Computed values

Formula; Space group; Case; Method; Remark; Calculated minimum direct band gap [eV]; experiment
orthorhombic CaCl2; Pnnm, No. 58; -; GW (G₀W₀@PBEsol); -; 8.432; band gap = 10.5 eV (single crystal, XPS and quantum yield)
Mg3CdZn4O8; Pm; -; PBE+D3(BJ); -; 1.338; -
In2ScAlN4; Cm, No. 8; +2% uniaxial strain along [100]; PBEsol0; -; 3.044; -
In2S3; R-3m; +0.75% biaxial strain in the (0001) plane; HSE06@PBE; -; 1.750; unstrained In2S3 (β, I41/amd): smallest direct gap = 2.03 eV (300 K, optical)
SiO2; Pna2_1, No. 33; -3% biaxial strain in the (001) plane; vdW-DF2; -; 5.645; unstrained SiO2 (P42/mnm): optical gap = 8.75 eV (single crystal, 290 K, optical absorption threshold)
W4S3Se5; P3m1, No. 156; -2% biaxial strain in the (0001) plane; GFN1-xTB (tight binding); doubtful: it relaxed to a cell whose proportions differ from the given one's by over 8%; 1.892; -
Ga2Al2P3As; Cm, No. 8; +1.5% uniaxial strain along [001]; TASK; -; 2.100; -
Sb2S3; -; sheet; TPSS; -; 1.051; -
SiGe; R3m, No. 160; -; PBE0; -; 1.690; -
Si6GeC5; P31m, No. 157; +2% biaxial strain in the (0001) plane, other dimensions held; DFT (PBE); -; 1.811; -
GeBiSb3S7; P3m1; -; optB86b-vdW; -; 0.450; -
Ge2Si; Imma, No. 74; +1.5% shear strain between [001] and [100]; GFN1-xTB (tight binding); -; 0.161; -
BaSrTi2O6; P4/mmm, No. 123; -; LDA+U; -; 2.342; BaSrTi2O6 (alloy, Pm-3m): smallest direct gap = 3.96 eV (film, optical transmittance)
wurtzite AlN; P63mc; +2.4% biaxial strain in the (11-20) plane; GW (G₀W₀@PBE); -; 5.487; unstrained AlN (2H wurtzite, P63mc): band gap = 6.3 eV (direct)
CaPbPt3O8; R3m, No. 160; -1.5% uniaxial strain along [11-20]; DFT (LDA); -; 0.673; -
ZnPbO2; -; free-standing 2D crystal; DFT (PBE); -; 3.117; -